First-principles data

## LiDySe2 in R-3m
r²SCAN+rVV10 results
atomic volume: 22.8 Å3/atom

## As₄Cd₇P₁₂PbSi₈ in P1
r²SCANh results
atomic volume: 22.1 Å3/atom

## Sb2Se2S in R-3m
HSE results
computed direct gap E_g^dir: 0.31 eV
computed E_g^SOC: 0.18 eV
measured: Sb2Se2S (alloy, Pnma): band gap 1.25 eV (nanostructure, optical absorption)

## As₂Sc₇Te₂ in Imm2
r²SCAN results
ρ: 4.92 g cm⁻³
energy relative to the most stable decomposition products: 59 meV per atom
E_coh: 4.56 eV atom⁻¹
density of states at the Fermi energy: 0.49 per eV per atom

## MoNb₄Ta₄ in I4/mmm
r²SCAN results
enthalpy of formation: -0.05 eV atom⁻¹

## In₂Na₂S₆Si in Cc
r²SCAN results
total magnetic moment per atom: 0.00 Bohr magnetons per atom

## HfTcTi in Imma
r²SCAN results
shear modulus G: 48 GPa
Young's modulus E: 133 GPa

## CdGa₄P₄S in R3m, Hf-on-Cd substitution (Hf_Cd)
the study of a defect in HSE06 (with r²SCAN's lattice and size correction) results
donor ionisation energy E_C − E_D calculated with HSE06: 0.15 eV

## ordered AgCd₀.₇₅Zn₀.₂₅ in P4/mmm
r²SCAN results
bulk modulus B: 91 GPa

## Al₃Ni₄Si in Im-3m
r²SCAN results
total magnetic moment per atom: 0.00 Bohr magnetons per atom

## Ga4Al2O9 in C2/m
r²SCAN+rVV10 results
bulk modulus B: 193 GPa

## Al₂GeN₄Zn in I-42m
HSE results
enthalpy of formation: -0.87 eV atom⁻¹

## Cu₃Th in P6₃/mmc
r²SCAN results
enthalpy of formation: -0.09 eV atom⁻¹

## thulium pentaphosphide in P2₁/m
r²SCAN+rVV10 results
ρ: 4.56 g cm⁻³
energy relative to the most stable decomposition products: -17 meV per atom

## IrVO5 in Pnma
r²SCAN+U results
shear modulus G: 50 GPa
Young's modulus E: 128 GPa

## MoPt3Si4 in Pnma, (118) surface
GGA-PBEsol results
E_surf: 2.00 J/m^2